PBE0@PBE gives the (0001) surface of InGaO3 (R-3) (4.7 Å film) an ionization energy of 6.96 eV.
HSE06@PBE gives a two-dimensional structure of Sn2HfS6 (C2/m) (thickness 1 layer) a calculated smallest direct gap of 2.418 eV.
PET-OMat-S+D3(BJ) (machine-learned potential) predicts that Cd4S2SeTe (Cm) has a shear modulus (Hill average) of 13.50 GPa, a Young's modulus (Hill average) of 37.13 GPa, a Poisson's ratio (Hill average) of 0.376, a longitudinal speed of sound in a polycrystal of 3.579 km/s, a transverse speed of sound in a polycrystal of 1.598 km/s and an elastic Debye temperature of 176.2 K.
GGA-PBE gives SrHg (Pm-3m) a density of states within about 0.4 eV of the Fermi level of 0.692 states/eV per atom, a Drude plasma energy (mean over directions) of 4.975 eV and a resistivity times mean free path, ρλ (mean over directions) of 14.92 10⁻¹⁶ Ω m².
GGA-PBE gives the NbTi2N3(001) surface (I4/mmm) (12.9 Å slab) a mean distance to the nearest neighbour of 2.092 Å, a distance between the film's outermost nuclei of 10.92 Å and a shortest distance between two atoms of 2.010 Å.
GGA-PBE gives the wurtzite ZnTe(11-20) surface (4.4 Å slab) a surface energy of 0.17 J/m2. In the lab, ZnTe (F-43m) shows a surface energy of 0.56 J/m² ((110) face, fracture energy, fracture experiments).
GGA-PBEsol gives a Zn_Pd center in PdIrSi2 (Pmn21) (dopant: Zn, 25%) a lattice constant a of 3.545 Å, a lattice constant b of 5.428 Å, a lattice constant c of 5.971 Å, a mean distance from the doped site to its 10 nearest neighbours of 2.641 Å and a change in volume per atom of 0.341 %.
r²SCAN predicts that the (110) surface of Heusler TiCo2Mn (Fm-3m) (8.3 Å film) (remark: doubtful) has a net moment of 1.21 μB/atom.
GGA-PBEsol gives a two-dimensional structure of TiWTe2Se2 a mean distance to the nearest neighbour of 2.578 Å, a height between the outermost atoms of 3.840 Å, a lattice constant b of 6.051 Å, a mean distance from Te to its 3 nearest neighbours of 2.761 Å and a mean distance from Se to its 3 nearest neighbours of 2.525 Å.
HSE06@PBE gives the (010) surface of Cd2HgSTe2 (Imm2) (8.9 Å film) a calculated smallest direct gap of 1.431 eV.
LDA predicts that a two-dimensional structure of TiMnSe3 (R3m) (2L) (remark: not the ground state) has a density of states within about 0.2 eV of the Fermi level of 0.628 states/eV per atom, a spin polarisation near the Fermi level of 48.52 % and a largest spin moment on one atom of 4.265 μB.
GGA-PBE predicts that the (010) surface of WP2 (Cmc21) (16.6 Å film) has a calculated band gap of 0.00 eV. When bulk WP2 (Cmc21) is measured, the band gap is 0 eV (a metal, no gap).